RbNa2Sc3Se6 (Cm); LAK; calculated Eg (direct) 2.517 eV
MgCdZn₄O₆ (Pmm2); DD-RSH-CAM; calculated Eg (direct) 3.447 eV
digallium tritelluride (Ga₂Te₃) (P2₁/m); B3PW91; calculated Eg (direct) 0.938 eV
rock-salt CdS (Fm-3m), +2% biaxial strain in the (001) plane; HSE06; calculated Eg (direct) 2.355 eV [measured: unstrained CdS (greenockite, P63mc): band gap = 2.4 eV]
ordered ZnGa₀.₅Al₁.₅O₄ (R-3m), (0001) biaxial strain, ε = +2.4%; PBEsol; calculated Eg (direct) 3.197 eV
TlGeSbI₆ (P312); TPSSh; calculated Eg (direct) 2.186 eV
CdTa2O6 (Imm2), on the lattice of ZnTa2O6; PBEsol; calculated Eg (direct) 3.042 eV
ordered MgBr₀.₅I₁.₅ (Pm), -1.5% uniaxial deformation along [010]; r2SCAN+rVV10; calculated Eg (direct) 4.136 eV
zinc gallium selenide (ZnGa₂Se₄) (P-42m); HSE06; calculated Eg (direct) 2.149 eV [measured: ZnGa2Se4 (defective stannite, I-42m): band gap = 2.44 eV (single crystal, 0 K, temperature-dependent optical absorption)]
Ba2AuAs (Fm-3m); SCAN; calculated Eg (direct) 1.086 eV
Cs₂SnCl₂I₂ (I4/mmm), (100) biaxial strain, ε = +0.8%; HISS+SOC; calculated Eg (direct) 2.134 eV; strain energy per atom 0.528 meV atom⁻¹; average in-plane stress (tensile positive) 0.239 GPa [measured: unstrained Cs2SnCl2I2 (I4/mmm): optical gap = 2.62 eV (powder, diffuse reflectance)]
SrGeS₂ (Pm); WC; calculated Eg (direct) 0.881 eV
RaCaSe₂ (R-3m); vdW-DF-cx; calculated Eg (direct) 2.327 eV
ordered Cd₀.₅Hg₀.₅Se₀.₂₅S₀.₅Te₀.₂₅ (Pm), +2% uniaxial deformation along [010]; HSE06; calculated Eg (direct) 0.404 eV
Mg₂Ga₂S₃Te₂ (P-3m1); DD-r2SCANH; calculated Eg (direct) 3.154 eV
1T-HfS2 (P-3m1), +3.6% uniaxial strain along [1-100], other dimensions held; LDA; calculated Eg (direct) 1.644 eV
ordered Si₀.₅Ge₀.₂₅Sn₀.₂₅ (Fmm2), at a pressure of 1 GPa; ωB97X; calculated Eg (direct) 4.958 eV
ordered Mg₀.₇₅Zn₀.₂₅O (P-6m2), at a pressure of 1.5 GPa; WC; calculated Eg (direct) 2.776 eV
ordered Sn₀.₇₅Ge₀.₂₅O₂ (P-4m2), (110) plane strained biaxially by +2%, remaining dimensions unchanged; GW (G0W0@r2SCAN); calculated Eg (direct) 3.177 eV
Pb₃SnS₄ (R-3m), (0001) biaxial strain, ε = +2.4%; HSE06; calculated Eg (direct) 0.620 eV; strain energy per atom 7.872 meV atom⁻¹; average in-plane stress (tensile positive) 1.976 GPa
Sr₂ScNbO₆ (Fm-3m), at the lattice parameters of Sr₂AlNbO₆; HSE06; calculated Eg (direct) 4.513 eV
RbLuSe₂ (R-3m); vdW-DF; calculated Eg (direct) 2.687 eV
molybdenum dinitride (MoN₂) (P-6m2), at a pressure of 2.5 GPa; r²SCAN; calculated Eg (direct) 1.330 eV
BaAg₂GeSSe₃ (P1), +1% uniaxial deformation along [100]; HSE06; calculated Eg (direct) 1.423 eV; strain energy per atom 0.338 meV atom⁻¹; σ (uniaxial, tension positive) 0.412 GPa